DFT results

FePd6Zn5 [#12] | HISS | N(E) within ~0.4 eV of E_F 0.185 states/eV per atom | degree of spin polarisation around E_F -1.49 % | max. atomic spin moment m_s 3.635 Bohr magnetons
VRuCoNi [#47] | DFT-r2SCAN (remark: doubtful) | N(E) within ~0.4 eV of E_F 0.664 states/eV per atom | degree of spin polarisation around E_F -32.10 % | max. atomic spin moment m_s 1.622 Bohr magnetons
YbRh2 [Fd-3m], neutral Rh vacancy, 24-atom cell | DFT-PBEsol (remark: doubtful) | N(E) within ~0.4 eV of E_F 4.747 states/eV per atom | total magnetization of the cell 2.332 Bohr magnetons
Zr5AlSn3 [#193], Si_Al, 1/4 substitution | DFT-r2SCAN | N(E) within ~0.4 eV of E_F 0.609 states/eV per atom
SrFe2OS2 [#59] | rev-vdW-DF2 (remark: not the ground state) | N(E) within ~0.4 eV of E_F 0.662 states/eV per atom | degree of spin polarisation around E_F -26.99 % | max. atomic spin moment m_s 3.294 Bohr magnetons; vs experiment: ordered moment = 3.31 μB (for Fe, 10 K, neutron powder diffraction)
PdPtSb2 [P-3m1] | r²SCAN+SOC | N(E) within ~0.4 eV of E_F 0.482 states/eV per atom
Zr2V3W [#166], Va_V (q = 0), 24-atom supercell | r²SCAN+SOC | N(E) within ~0.4 eV of E_F 1.302 states/eV per atom
NbVCo2 [#123], Ni_Co, 1/16 substitution | DFT-PBEsol | N(E) within ~0.4 eV of E_F 1.214 states/eV per atom
PdNi3GeSi3 [#6], v_Pd (q = 0), 32-atom supercell | r²SCAN+SOC | N(E) within ~0.4 eV of E_F 0.295 states/eV per atom
La4SbSeS2 [Pmmm] | N12 | N(E) within ~0.4 eV of E_F 0.867 states/eV per atom
BaIr2GaSn [P4/nmm], neutral Sn-on-Ir antisite (4-fold site), 30-atom cell | vdW-DF2 | N(E) within ~0.4 eV of E_F 0.544 states/eV per atom
Ti3Hf2C2N3 [#166], W_Hf, 1/8 substitution | DFT-PBEsol | N(E) within ~0.4 eV of E_F 0.327 states/eV per atom